We ran LDA on MgBi₂O₄ (C2/m, #12) (at 6 GPa) and found that its electron band mass is 0.78 m₀.

We ran GGA-PBEsol on CaTiIrAl (F4̄3m, #216) (remark: doubtful: two programs disagree under PBEsol) and found that its hole effective mass (harmonic mean over directions) is 0.942 m₀.

We ran PET-OMat-S (machine-learned potential) on WRhNi₂ (I4/mmm, #139) and found that its incompressibility is 244 GPa.

We ran vdW-DF on Li₂SnBr₆ (P3̄1m, #162) and found that its polycrystalline shear modulus in the Voigt-Reuss-Hill approximation is 5.94 GPa, its polycrystalline Young's modulus (Hill) is 15.33 GPa, its single-crystal elastic constant C11 is 33.05 GPa, its single-crystal elastic constant C12 is 9.77 GPa and its single-crystal elastic constant C13 is 3.49 GPa.

We ran HSE06 on CrHgTe₄ (P2/m, #10) and found that its net spin moment is 0.00 Bohr magnetons per atom.

When Bi2PS (R-3m) (on the lattice of Bi2AsS) is calculated with r²SCAN (remark: doubtful), the average DOS within approximately ±0.2 eV of the Fermi level is 0.511 states/eV per atom.

We ran LDA on SnPbMg₂Se₂Te₂ (P3m1, #156) (-3% biaxial strain in the (0001) plane, other dimensions held) (remark: doubtful) and found that its electron band mass is 0.40 m₀.

We ran GGA-PBEsol on LaFeO₃ (Pm3̄m, #221) (remark: without LO-TO splitting) and found that its maximum zone-center phonon frequency (no LO-TO splitting) is 652 1/cm. Experiment gives LaFeO3 (Pnma) a highest zone-centre phonon of 642 cm⁻¹ (at 80 K, by Raman scattering, on a powder).

We ran HSE12s on MgMnRu₂ (R3̄m, #166) and found that its net spin moment is 0.72 Bohr magnetons per atom.

When ordered Ge₀.₅Si₃.₅C (Cm, #8) is calculated with HSE06 (remark: doubtful), the calculated Eg is 0.40 eV.

We ran HSE06 on K₂SiBr₆ (I4/m, #87) and found that its calculated Eg is 3.01 eV.

When PdS₂ (Pnnm, #58) (+2.4% biaxial strain in the (100) plane) is calculated with GGA-PBEsol, the calculated Eg is 0.00 eV. Experimentally, unstrained PdS2 (Pbca) has a band gap of 0.7 eV.

We ran r²SCAN on Fe₂CrCSn (P4/mmm, #123) and found that its net spin moment is 1.28 Bohr magnetons per atom.

We ran GGA-PBEsol on Ti4N2O5 (I4cm) and found that its V/N is 9.6 A^3/atom.

We ran vdW-DF3-opt2 on ε-InSe (remark: doubtful: the gap is so narrow that the bands may be crossed or inverted) and found that its calculated minimum direct energy gap is 0.136 eV. Experimentally, InSe (P-6m2) has a band gap of 1.31 eV (4 K, near-band-edge photoluminescence peak).

We ran B3PW91 on KSbSeTe (R3m, #160) and found that its calculated Eg is 1.75 eV.